Calculated properties

r2SCAN+D3(BJ)-ATM run on ordered NbSe₀.₅S₀.₅ in #187 finished: average volume per atom = 16.5 Å3/atom
PBE run on Pt2GeSi in P4/mmm finished: enthalpy of formation = -0.23 eV atom⁻¹
LDA run on CeSb in Fm-3m (remark: doubtful) finished: density of electronic states g(E) within roughly 0.2 eV on either side of the Fermi level = 4.341 states/eV per atom, spin polarization P close to the Fermi level = 96.37 %
AM05 run on NaTl-type lithium aluminide finished: average volume per atom = 15.8 Å3/atom
LDA run on CaHfNi2C2 in P-4m2, -3% biaxial strain in the (001) plane finished: density of electronic states g(E) within roughly 0.2 eV on either side of the Fermi level = 0.371 states/eV per atom, strain energy per atom = 34.85 meV/atom, average of the two in-plane principal stresses (tension taken as positive) = -14.23 GPa
PBE+D3(BJ) run on selenium in #55 finished: density = 5.946 g cm⁻³, average distance from each atom to its closest neighbor = 2.607 Å, a-axis length = 4.017 Å, b-axis length = 7.866 Å, lattice parameter c = 2.792 Å, minimum nearest-neighbour distance for Se = 2.607 Å [experimental value: Se (phase not stated): density = 4.79 g/cm³ (given as specific gravity)]
TPSS run on TaVSe₅ in #107, at a pressure of 1.5 GPa finished: density of electronic states g(E) within roughly 0.2 eV on either side of the Fermi level = 0.540 states/eV per atom, spin polarization P close to the Fermi level = 35.69 %, highest spin moment of any atom = 0.873 μB
TPSS run on ellisite (Tl₃AsS₃) in #160 finished: average volume per atom = 27.2 Å3/atom [experimental value: volume = 26.41 Å³/atom (diffraction)]
GFN1-xTB (tight binding) run on ordered Ge₀.₂₅Si₀.₇₅ in #31 (remark: doubtful) finished: electron effective mass = 0.32 mₑ
PBE run on Cs2Ni2Cl3I3 in Cm, no spin finished: relative energy E_rel (FM-initialized state taken as zero) = 535.2 meV per Ni atom
PBEsol run on hexagonal NiSe in P63/mmc, at 3 GPa finished: density of electronic states g(E) within roughly 0.2 eV on either side of the Fermi level = 0.596 states/eV per atom, average electron speed at the Fermi level = 4.483 10⁵ m/s
MACE-MPA-0 (machine-learned potential) run on IrCoAl2 in P4/mmm, -2% uniaxial strain along [110] finished: strain energy per atom = 4.956 meV/atom, axial stress under uniaxial loading (tensile positive) = -6.250 GPa